Computed values

Within r²SCAN, the (0001) surface of Sr3ZnO4 (space group R-3c) is found to have an E_surf of 0.73 J/m².
Within r²SCAN, D022 HfGa3 (space group I4/mmm, no. 139) is found to have a density of 9.59 g/cc, an energy above the lowest-energy combination of other phases of -37 meV atom⁻¹, an E_coh of 4.13 eV per atom and a DOS at EF of 0.24 per eV per atom.
Mg6FeO8 (space group Fm-3m, no. 225) was studied in r²SCAN, where its computed bandgap equals 0.09 eV.
Within DD-RSH-CAM with spin-orbit coupling, La2MgTiO6 (space group P21/c) is found to have a computed bandgap of 6.21 eV.
Within r²SCAN+rVV10, the (10-14) surface of Sc2BiSe (space group R-3m, no. 166) is found to have a work function Φ of 3.59 eV.
Within r²SCAN+rVV10, α-tetraphosphorus pentasulfide is found to have a shear elastic modulus of 8 GPa and a Young's modulus E of 19 GPa.
Ca3MgTe4 (space group R-3m, no. 166) was studied in r²SCAN, where its net magnetic moment μ equals 0.00 Bohr magnetons per atom.
Na2Au (space group I4/mcm, no. 140) was studied in r²SCAN, where its ΔEf equals -0.28 eV per atom.
Within r²SCAN, La2Au3Al4Ge (space group P4mm, no. 99) is found to have a V/N of 20.8 Å³ per atom.
chalcopyrite copper gallium telluride (temperature: 300) was studied in GGA-PBEsol, where its c-axis lattice thermal conductivity at 300 K (BTE, PBEsol) equals 12.94 W/m·K. When it is measured, the thermal conductivity is 0.064 W/(cm K), or 6.4 W/(m K) (chalcopyrite).
Within r²SCAN, PbTi3N2 (space group P6_3/mmc, no. 194) is found to have a ΔEf of -1.30 eV per atom.
Within AMSET (on r²SCAN's bands), silver ditungstate (space group P-1, no. 2) (wavelength: 248, thickness: 2000, diameter: 50, bias: 3, gap: HSE06, bands: semilocal) is found to have an electron drift mobility in the photodiode of 6.4 cm²/(V s) and a mobility μp of holes in the photodiode material of 1.8 cm²/(V s).
Bi2CoMnO6 (space group C2/c, no. 15) was studied in PBEsol+U, on the structure from r²SCAN+U, where its high-frequency dielectric constant ε∞ equals 9.32.
CuCdAuSiTe4 (space group I-4, no. 82) was studied in r²SCAN's bands fitted to HSE06's (with spin-orbit coupling), where its band gap used in the calculation (HSE06 with spin-orbit coupling) equals 0.88 eV.
Within HSE06, without spin-orbit coupling, calcite-type scandium borate (wavelength: 150, thickness: 2000, diameter: 50, bias: 3, gap: HSE06, bands: semilocal) is found to have a computed photodiode band gap of 6.30 eV.
Within Boltzmann equation in r²SCAN+rVV10, with Ag's mass set to 63.5, Ag2ZnSiTe4 (space group I-42m, no. 121) (temperature: 300, mass of: Ag, mass: 63.5) is found to have an average lattice thermal conductivity at 300 K (BTE, r2SCAN) with the atomic mass of one element changed of 1.41 W/m·K, a r2SCAN Boltzmann-transport lattice thermal conductivity κl along the best-conducting direction at 300 K after mass substitution on one element of 1.58 W/m·K, a lattice thermal conductivity along the least conductive direction at 300 K (BTE, r2SCAN, one element's atomic mass modified) of 1.08 W/m·K, a lattice thermal conductivity anisotropy κ_max/κ_min at 300 K with one element's mass changed (BTE, r2SCAN) of 1.46, a mean phonon thermal conductivity of the isotopically pure crystal at 300 K from the Boltzmann transport equation in r2SCAN, with the mass of one element altered of 1.43 W/m·K and a mean relative phonon linewidth at 300 K (BTE, r2SCAN, one element's mass changed) of 3.87 %.
BaV4O9 (space group P2/c) was studied in r²SCAN+U with the gap of HSE06, with independent particles, where its film k at 365 nm equals 0.27 and its refractive index n of the film at 365 nm equals 2.20.
Within r²SCAN, Hf2VAl3 (space group P63/mmc) is found to have a B0 of 128 GPa.
Within r²SCAN, AgCuZnSiTe4 (space group I-4) is found to have a computed bandgap of 0.45 eV.
Within r²SCAN+rVV10, SmPdHg (space group P-62m, no. 189) is found to have a V/N of 21.7 Å³ per atom. When it is measured, the volume is 21.73 Å³/atom (diffraction).
Cu2CdSnTe3Se (space group Cm, no. 8) was studied in r²SCAN+rVV10, where its a-axis lattice thermal conductivity at 300 K (r2SCAN, phonon BTE) equals 4.54 W/m·K, its b-axis lattice thermal conductivity at 300 K from the Boltzmann transport equation with r2SCAN equals 4.42 W/m·K, its lattice thermal conductivity along the c axis at 300 K (BTE, r2SCAN) equals 3.96 W/m·K, its Λ at κ_cum/κL = 0.5 (r2SCAN phonon BTE, 300 K) equals 100.9 nm, its Tr(κL)/3 of the isotopically pure material at 300 K (BTE, r2SCAN functional) equals 4.26 W/m·K and its four-phonon contribution to the total scattering rate of heat-carrying phonons at 300 K (dispersion-corrected r2SCAN) equals 15.9 %.
Gd2BiI2 (space group P-3m1) was studied in Boltzmann equation in r²SCAN+rVV10, where its coherence fraction κC/(κP + κC) at 300 K from r2SCAN BTE calculations equals 2.40 % and its mode-averaged phonon linewidth normalized by frequency at 300 K with the r2SCAN meta-GGA equals 1.1 %.
Within r²SCAN, the (111) surface of Gd3AlO (space group Pm-3m, no. 221) is found to have a work function Φ of 3.53 eV.
Within r²SCAN+rVV10, the (30-31) surface of CaCu5-type SrCu5 (space group P6/mmm, no. 191) is found to have a work function Φ of 3.50 eV.